Simulation summary

We ran LAK on rock-salt CaS (Fm-3m) and found that its volume is 23.3 Å³ per atom. In experiments on it, the volume is 23.03 Å³/atom (diffraction). When Ge3Si (No. 115) is calculated with GFN1-xTB (tight binding), the volume is 23.7 Å³ per atom.